{"compound": "ordered Sn₀.₁₂₅Si₀.₈₇₅C", "space_group": "P3m1", "system": "-2% uniaxial strain parallel to [0001]", "method": "GGA-PBEsol", "remark": "without LO-TO splitting", "highest zone-center phonon frequency [cm⁻¹]": 963}
{"compound": "CuPt-ordered Ga2AsSb", "space_group": "R3m", "system": "-2% uniaxial strain along [1-100]", "method": "GGA-PBE", "mean transverse strain [%]": 0.475}
{"compound": "half-Heusler TaFeSb", "method": "PBE0", "calculated smallest direct gap [eV]": 3.198}
{"compound": "Ti-V-Mn-Ru compound TiVMnRu", "space_group": "P4mm", "method": "GGA-PBEsol", "volume [Å³ per atom]": 12.8}
{"compound": "AgCu₇O₄ (silver copper oxide)", "space_group": "R-3m", "method": "MACE-MPA-0 (machine-learned potential)", "remark": "doubtful: it relaxed to a cell whose proportions differ from the given one's by over 8%", "volume [Å³ per atom]": 13.8}
{"compound": "K2NiF4-type Sr₂VO₄", "method": "GGA-PBEsol", "density of states within about 0.2 eV of the Fermi level [states/eV per atom]": 0.322, "spin polarisation near the Fermi level [%]": 81.90, "largest spin moment on one atom [μB]": 0.740}
{"compound": "IrPt3Si4", "space_group": "Pm", "method": "GGA-PBEsol", "formation energy [eV per atom]": -0.77}
{"compound": "ordered Hf₀.₂₅Zr₀.₂₅Ti₀.₅O₂", "space_group": "Cm", "method": "r²SCAN", "remark": "doubtful: it includes the strain energy of another functional's geometry", "formation energy [eV per atom]": -3.57}
{"compound": "ordered GaP₀.₂₅As₀.₂₅Sb₀.₅", "space_group": "Cm", "system": "biaxial ε∥ = -2%, (001) plane", "method": "MACE-MPA-0 (machine-learned potential)", "energy relative to the unstrained cell [meV/atom]": 6.339, "mean in-plane stress, positive in tension [GPa]": -2.009}
{"compound": "MoNbSe₄ (molybdenum niobium selenide)", "space_group": "P-6m2", "system": "biaxial ε∥ = +1.6%, (0001) plane", "method": "PBE+D3(BJ)", "volume [Å³ per atom]": 20.9}
{"compound": "orthorhombic dinickel silicide", "method": "GGA-PBEsol", "volume [Å³ per atom]": 10.6, "observed": "volume = 10.92 Å³/atom (diffraction)"}
{"compound": "KMnSO4", "space_group": "Pnma", "method": "r²SCAN", "calculated gap between filled and empty bands at the mesh's k-points, which can be wider than the band gap (0 if under 0.1 eV) [eV]": 1.76}
{"compound": "titanium dioxide-II", "system": "biaxial ε∥ = +1%, (010) plane", "method": "PET-MAD-S 1.6+D3(BJ) (machine-learned potential)", "energy relative to the unstrained cell [meV/atom]": 2.357, "mean in-plane stress, positive in tension [GPa]": 3.730}
{"compound": "CrBr2", "space_group": "P-1", "system": "+1% biaxial strain in the (001) plane", "method": "PBE+D3(BJ)", "remark": "doubtful", "mean electron effective mass [electron masses]": 1.14}
{"compound": "1T-HfS2", "space_group": "P-3m1", "system": "+3% biaxial strain in the (0001) plane, other dimensions held", "method": "r²SCAN", "mean electron effective mass [electron masses]": 0.75}
{"compound": "Bi₃Se₄ (bismuth selenide)", "system": "freestanding sheet", "method": "GGA-PBE", "density of states within about 0.2 eV of the Fermi level [states/eV per atom]": 0.345}
{"compound": "LaFe3Si2", "space_group": "P6/mmm", "system": "spins alternating (0001) planes", "method": "r²SCAN", "density of states within about 0.4 eV of the Fermi level [states/eV per atom]": 0.655, "largest spin moment on one atom [μB]": 2.290}
{"compound": "Hf₆NbC₄N₃", "space_group": "R3m", "method": "PET-OMAD-S (machine-learned potential)", "formation energy [eV per atom]": -1.33}
{"compound": "Au-Cu compound AuCu₂", "space_group": "I4/mmm", "method": "GGA-PBEsol", "density of states within about 0.2 eV of the Fermi level [states/eV per atom]": 0.292, "mean Fermi velocity [10⁵ m/s]": 10.42}
{"compound": "AsNbO₄", "space_group": "Pmn2₁", "method": "SevenNet-0+D3(BJ) (machine-learned potential)", "highest zone-centre vibration of the computed cell [cm⁻¹]": 854.5}
{"compound": "LaSnAlTiO₆", "space_group": "F-43m", "method": "GGA-PBE", "calculated band gap [eV]": 2.01}
{"compound": "ordered KTa₀.₅Nb₀.₅O₃", "space_group": "P4mm", "system": "biaxial ε∥ = +0.8%, (001) plane", "method": "GGA-PBE", "strain normal to the (001) plane [%]": -0.891}
{"compound": "NbMo3N4", "space_group": "C2/m", "system": "+1% biaxial strain in the (010) plane", "method": "PET-MAD-S 1.6 (machine-learned potential)", "volume [Å³ per atom]": 10.3}
{"compound": "half-Heusler LiMgP", "space_group": "F-43m", "method": "PBE+D3", "calculated band gap [eV]": 1.62, "observed": "band gap = 2.3 eV (cubic MgAgAs type (C1b, half-Heusler), powder, 300 K, UV-Vis diffuse reflectance)"}